When CuSi4P3 (Cm) is calculated with r2SCAN, the computed VBM–CBM gap is 0.00 eV.
We ran HSE06 on KSrSb (Pnma) and found that its computed VBM–CBM gap is 2.05 eV.
When Tl2Ag2SnS4 (Ibam) is calculated with r2SCAN, the computed VBM–CBM gap is 1.69 eV.
We ran HSE06 on PtSiS (P2_13) and found that its computed VBM–CBM gap is 1.95 eV.
When NaBPO4F (P2_1) is calculated with HSE06, the computed VBM–CBM gap is 7.71 eV.
We ran r2SCAN on ScRe3B4 (P6_3/m) (non-spin-polarized) and found that its computed VBM–CBM gap is 0.00 eV.
When Na4WFe2As4 (I-42m) is calculated with r2SCAN+rVV10, the computed VBM–CBM gap is 0.51 eV.
Experimentally, CsNiCl3 (P63/mmc) has an optical gap of 3.51 eV (powder, diffuse reflectance). When caesium nickel chloride (P6_3/mmc) is calculated with PBE, the computed VBM–CBM gap is 1.42 eV.
When RbAgHfF6 (Cmcm) is calculated with r2SCAN, the computed VBM–CBM gap is 3.51 eV.
When K2Pd3S4 (Fddd) is calculated with r2SCAN, the computed VBM–CBM gap is 1.36 eV.
We ran HSE06 on CsNaPdH2 (Cmcm) and found that its computed VBM–CBM gap is 0.83 eV.
Experimentally, Sr2InTaO6 (P21/c) has a band gap of 3.84 eV (powder, diffuse reflectance). When Sr2InTaO6 (I4/m) is calculated with an optimally tuned hybrid with spin-orbit coupling, the computed VBM–CBM gap is 6.61 eV.
We ran HSE06 on K3Ag3Sb2 (R-3m) and found that its computed VBM–CBM gap is 1.66 eV.
When KNaNi2O4 (P-1) is calculated with r2SCAN+U, the computed VBM–CBM gap is 0.82 eV.
We ran HSE06 on Pb4Hg3Br10 (I422) and found that its computed VBM–CBM gap is 2.13 eV.
When CsPF6 (R-3m) is calculated with evGW0, the computed VBM–CBM gap is 13.41 eV.
When KCaAs (F-43m) is calculated with HSE06, the computed VBM–CBM gap is 1.99 eV.
We ran PBE on UNiSb (F-43m) and found that its computed VBM–CBM gap is 0.00 eV.
When SeI2O6 (C2/c) is calculated with r2SCAN+rVV10, the computed VBM–CBM gap is 2.16 eV.
When CuMn2(HAsO4)2(OH)2 (P2_1/c) is calculated with HSE06, the computed VBM–CBM gap is 2.64 eV.
We ran r2SCAN on dilithium tetrafluoroberyllate (Cm) and found that its computed VBM–CBM gap is 9.50 eV.
We ran HSE06 on potassium bromoplatinite (P4/mmm) and found that its computed VBM–CBM gap is 2.75 eV.
Experimentally, CsK2Sb (Fm-3m) has a band gap of 1.0 eV (cubic, AlCu2Mn type, p-type). When cubic caesium potassium antimonide is calculated with r2SCAN, the computed VBM–CBM gap is 1.60 eV.
We ran r2SCAN+U on CaCoSi2O6 (C2/c) and found that its computed VBM–CBM gap is 3.65 eV.